Task: estimate the DFT (PBEsol) result for cubic ordered Mg0.75Cd0.25S [No. 215] (-3% equibiaxial strain in (111)).
Answer: calculated smallest direct gap 2.580 eV

Task: estimate the r2SCAN meta-GGA result for cubic beryllium sulfate [No. 216].
Answer: calculated smallest direct gap 6.769 eV

Task: estimate the DFT (PBE) result for rhombohedral Hf2Ti2C3N [No. 160] (uniaxially strained by +1.6% along [1-100]).
Answer: lattice constant a 3.212 Å, lattice constant c 30.79 Å, density 9.193 g/cm³, mean distance to the nearest neighbour 2.216 Å, shortest distance from Ti to its first shell of neighbours 2.158 Å and longest distance from Ti to its first shell of neighbours 2.294 Å

Q: What does DFT (PBEsol) give for HfNb3N4 [Pmm2] (-0.75% biaxial strain in the (010) plane)?
A: The density of states within about 0.2 eV of the Fermi level is 0.358 states/eV per atom, the energy relative to the unstrained cell is 2.799 meV/atom and the mean in-plane stress, positive in tension is -5.382 GPa.

Task: estimate the GFN1-xTB (tight binding) result for Mo6PbS8 [R-3].
Answer: volume 19.8 Å³ per atom
When Mo6PbS8 (R-3) is measured, the volume is 18.63 Å³/atom (diffraction).

Q: What does MACE-MPA-0+D3(BJ) (machine-learned potential) give for orthorhombic zinc metasilicate [No. 72] (+3% biaxial strain in (001), no Poisson relaxation) (remark: doubtful: it relaxed to a cell whose proportions differ from the given one's by over 8%)?
A: The mean in-plane stress, positive in tension is -7.472 GPa.

Q: What does DFT (PBEsol) give for orthorhombic Sr2ZrSnO6 [No. 38] (remark: doubtful)?
A: The hole mass (harmonic mean over directions) is 1.402 m_e.

Task: estimate the SCAN result for trigonal Al3B3N5As [No. 156] (remark: doubtful: the cells may differ in a second way, such as a distortion that only some of them made, so their differences needn't come from the stated change).
Answer: density of states within about 0.4 eV of the Fermi level 0.091 states/eV per atom